Calculated properties

Formula, Symmetry, Case, Theory, Result, expt.
SrWS4, I41/a, -, DFT (PBEsol), theoretical density 4.363 g/cc; mean distance to the closest neighbouring atom 2.337 Å; a-axis lattice constant 6.271 Å; c lattice constant 15.47 Å; average first-shell bond length around the S site 2.195 Å, -
AuCu3-type LuPd3, -, -, DFT (PBEsol), theoretical density 12.65 g/cc; mean distance to the closest neighbouring atom 2.841 Å; a-axis lattice constant 4.018 Å; avg. NN distance at the Lu site (12 neighbors) 2.841 Å, a = 4.029 Å (diffraction)
chalcopyrite ZnSiAs2, -, -, DFT (PBEsol), theoretical density 4.721 g/cc; mean distance to the closest neighbouring atom 2.388 Å; a-axis lattice constant 5.596 Å; c lattice constant 10.93 Å; avg. NN distance at the Si site (4 neighbors) 2.371 Å, "density 4.7 g/cm³ (chalcopyrite), a = 5.61, c = 10.88 Å"
ordered HfNiSn0.5Ge0.5, P-4m2, -, DFT (PBEsol), theoretical density 10.69 g/cc; mean distance to the closest neighbouring atom 2.551 Å; average distance from Sn to its 4 nearest neighbors 2.593 Å; average distance from Ge to its 4 nearest neighbors 2.529 Å, -
Li2O, Fm-3m, -1% biaxial strain parallel to (001), DFT (PBEsol), theoretical density 2.108 g/cc; mean distance to the closest neighbouring atom 1.970 Å; minimum first-shell distance around Li 1.970 Å; first-shell Li bond distance (max.) 1.970 Å; strain perpendicular to the (001) plane 0.201 %, "unstrained Li2O (CaF2 type, Fm-3m): density 2.013 g/cm³"
Ga2AlSb3, I-4m2, -, DFT (PBEsol), theoretical density 5.105 g/cc; mean distance to the closest neighbouring atom 2.653 Å; a-axis lattice constant 4.343 Å; c lattice constant 18.34 Å; avg. NN distance at the Sb site (4 neighbors) 2.655 Å, -
CdTe, -, +1% biaxial strain parallel to (001), DFT (PBEsol), theoretical density 5.788 g/cc; mean distance to the closest neighbouring atom 2.818 Å; minimum first-shell distance around Te 2.818 Å; first-shell Te bond distance (max.) 2.818 Å; strain perpendicular to the (001) plane -1.356 %, unstrained CdTe (F-43m): density 5.84 g/cm³
ordered In0.5Sc0.5N, P-4m2, -, DFT (PBEsol), theoretical density 5.253 g/cc; mean distance to the closest neighbouring atom 2.110 Å; a-axis lattice constant 3.499 Å; c lattice constant 4.848 Å; avg. NN distance at the Sc site (4 neighbors) 2.092 Å, -
Mg2SiS4, Fd-3m, -, DFT (PBEsol), theoretical density 2.621 g/cc; mean distance to the closest neighbouring atom 2.271 Å; a-axis lattice constant 10.13 Å; average first-shell bond length around the S site 2.160 Å, -
ordered ScSe0.75S0.25, Pm-3m, -, DFT (PBEsol), theoretical density 4.908 g/cc; mean distance to the closest neighbouring atom 2.667 Å; a-axis lattice constant 5.335 Å; average distance from S to its 6 nearest neighbors 2.667 Å; average distance from Se to its 6 nearest neighbors 2.667 Å, -
Sc2AlN3, P-3m1, -, DFT (PBEsol), theoretical density 4.296 g/cc; mean distance to the closest neighbouring atom 2.155 Å; a-axis lattice constant 3.078 Å; c lattice constant 7.485 Å; avg. NN distance at the Al site (6 neighbors) 2.103 Å, -
B2 PdIn, -, -, DFT (PBEsol), theoretical density 10.70 g/cc; mean distance to the closest neighbouring atom 2.815 Å; a-axis lattice constant 3.250 Å; avg. NN distance at the Pd site (8 neighbors) 2.815 Å, a = 3.25 Å (B2)
ordered In0.5Ga0.5N, R3m, -, DFT (PBEsol), theoretical density 6.582 g/cc; mean distance to the closest neighbouring atom 1.992 Å; a-axis lattice constant 3.350 Å; c lattice constant 16.55 Å; avg. NN distance at the Ga site (4 neighbors) 1.998 Å, -
Zr2Mo2CN, I-4m2, -, DFT (PBEsol), theoretical density 7.869 g/cc; mean distance to the closest neighbouring atom 2.087 Å; a-axis lattice constant 4.438 Å; c lattice constant 8.581 Å; avg. NN distance at the Zr site (3 neighbors) 2.195 Å, -
AuCu3-type ScIn3, Pm-3m, -, DFT (PBEsol), theoretical density 7.308 g/cc; mean distance to the closest neighbouring atom 3.151 Å; a-axis lattice constant 4.456 Å; avg. NN distance at the Sc site (12 neighbors) 3.151 Å, a = 4.477 Å (Cu3Au type)
Sc4Bi3Sb, Pm-3m, -, DFT (PBEsol), theoretical density 7.470 g/cc; mean distance to the closest neighbouring atom 2.955 Å; a-axis lattice constant 5.910 Å; average distance from Sb to its 6 nearest neighbors 2.955 Å; average distance from Bi to its 6 nearest neighbors 2.955 Å, -
NiAs-type NiTe, P63/mmc, -, DFT (PBEsol), theoretical density 8.741 g/cc; mean distance to the closest neighbouring atom 2.612 Å; a-axis lattice constant 3.972 Å; c lattice constant 5.181 Å; avg. NN distance at the Te site (6 neighbors) 2.634 Å, "density 8.37 g/cm³ (NiAs type, powder, X-ray density), a = 3.98, c = 5.38 Å (NiAs type, X-ray diffraction)"
ordered Ti0.5Hf0.5C, I41/amd, -, DFT (PBEsol), theoretical density 9.347 g/cc; mean distance to the closest neighbouring atom 2.198 Å; a-axis lattice constant 4.470 Å; c lattice constant 8.906 Å; avg. NN distance at the Hf site (6 neighbors) 2.246 Å, -
HfTi2C3, I4/mmm, -, DFT (PBEsol), theoretical density 7.978 g/cc; mean distance to the closest neighbouring atom 2.138 Å; a-axis lattice constant 3.129 Å; c lattice constant 13.19 Å; avg. NN distance at the Ti site (6 neighbors) 2.198 Å, -
W, Im-3m, -, DFT (PBEsol), theoretical density 19.44 g/cc; mean distance to the closest neighbouring atom 2.732 Å; a-axis lattice constant 3.155 Å; avg. NN distance at the W site (8 neighbors) 2.732 Å, "density 19.25 g/cm³ (near STP), a = 3.16 Å (bcc, pyrolytic deposit)"
TiRu2Cu, P4/mmm, -, DFT (PBEsol), theoretical density 9.874 g/cc; mean distance to the closest neighbouring atom 2.582 Å; a-axis lattice constant 4.092 Å; c lattice constant 3.149 Å; avg. NN distance at the Cu site (8 neighbors) 2.582 Å, -
3C-SiC, F-43m, +3% biaxial strain parallel to (110), DFT (PBEsol), theoretical density 3.061 g/cc; mean distance to the closest neighbouring atom 1.903 Å; minimum first-shell distance around C 1.903 Å; first-shell C bond distance (max.) 1.935 Å; strain perpendicular to the (110) plane -0.775 %, "unstrained SiC (3C, F-43m): density 3.2 g/cm³ (300 K)"
half-Heusler ScNiSb, -, -2.4% axial strain in the [001] direction, DFT (PBEsol), theoretical density 6.898 g/cc; mean distance to the closest neighbouring atom 2.603 Å; minimum first-shell distance around Sb 2.603 Å; first-shell Sb bond distance (max.) 2.603 Å; average strain perpendicular to the loading direction 0.565 %, -
LiNbO3, P63, -, DFT (PBEsol), theoretical density 4.976 g/cc; mean distance to the closest neighbouring atom 1.926 Å; a-axis lattice constant 4.980 Å; c lattice constant 4.594 Å; avg. NN distance at the Nb site (3 neighbors) 1.898 Å, "LiNbO3 (trigonal, R3c): density 4.65 g/cm³"